First-principles data

Task: estimate the r²SCAN+rVV10 result for Fe6MnPdB4 in Amm2.
Answer: mean atomic volume 9.6 Å³/atom

Q: What does TM give for HfZrN in P3m1?
A: The mean atomic volume is 15.8 Å³/atom.

Q: What does PET-OMat-S (machine-learned potential) give for BaLa2O4 in Fd-3m?
A: The mean atomic volume is 20.9 Å³/atom.

Q: What does TM give for Nb6WAl in Cmmm?
A: The mean atomic volume is 17.2 Å³/atom.

Task: estimate the GGA-PBEsol result for ZnHgO2 in C2/c.
Answer: mean atomic volume 13.1 Å³/atom

Q: What does r²SCAN give for Ga2AlP3 in I-4m2 ((001) biaxial strain, ε = +3%)?
A: The mean atomic volume is 21.0 Å³/atom.

Q: What does r²SCAN give for InAl3PAs3 in Pmm2 (-3% uniaxial strain along [010])?
A: The mean atomic volume is 23.2 Å³/atom.

Q: What does GGA-PBEsol give for Ti2MoNbC4 in P4mm?
A: The mean atomic volume is 10.2 Å³/atom.

Task: estimate the PET-MAD-S 1.6 (machine-learned potential) result for LiCu2BiS4 in I-42m ((001) biaxial strain, ε = -1.5%).
Answer: mean atomic volume 20.7 Å³/atom

Task: estimate the MACE-MPA-0 (machine-learned potential) result for Pt4Ag in I4/m.
Answer: mean atomic volume 15.9 Å³/atom

Task: estimate the LDA result for Sc2PBi in P63/mmc ((11-20) biaxial strain, ε = +0.5%) (remark: doubtful: it relaxed to a cell whose proportions differ from the given one's by over 8%).
Answer: mean atomic volume 21.2 Å³/atom

Q: What does LDA give for SrN6 in Fddd?
A: The mean atomic volume is 13.9 Å³/atom.

Task: estimate the SevenNet-0 (machine-learned potential) result for Al2GeSe in I-42d ((001) biaxial strain, ε = +1%).
Answer: mean atomic volume 24.0 Å³/atom

Q: What does MACE-MPA-0 (machine-learned potential) give for Li2TlPBr6 in R-3?
A: The mean atomic volume is 31.5 Å³/atom.

Q: What does r²SCAN give for Mg5SSeTe3 in R3m?
A: The mean atomic volume is 29.8 Å³/atom.

Q: What does r²SCAN give for B2NP in I-42d?
A: The mean atomic volume is 8.6 Å³/atom.

When PdGe (Pnma) at ambient pressure is measured, the volume is 15.75 Å³/atom (diffraction).
Task: estimate the r²SCAN result for PdGe (palladium monogermanide) in P213 (at p = 5 GPa).
Answer: mean atomic volume 15.2 Å³/atom

Q: What does rVV10 give for TiF (titanium monofluoride) in R-3m ((0001) biaxial strain, ε = -1%)?
A: The mean atomic volume is 13.2 Å³/atom.

Task: estimate the SOGGA result for Ba3MgO in Pm-3m (-2% biaxial strain in the (001) plane).
Answer: mean atomic volume 32.5 Å³/atom

Task: estimate the sX-LDA result for La3AlO in Pm-3m.
Answer: mean atomic volume 24.7 Å³/atom

Task: estimate the vdW-DF result for AuAl in Pnma.
Answer: mean atomic volume 18.8 Å³/atom

Q: What does HSE give for Ag8Ge in I4/mmm?
A: The mean atomic volume is 17.7 Å³/atom.

Task: estimate the GGA-PBEsol result for HfVW in P3m1.
Answer: mean atomic volume 16.4 Å³/atom

Task: estimate the MS-B86bl result for MoTaNbC3 in P-3m1.
Answer: mean atomic volume 10.9 Å³/atom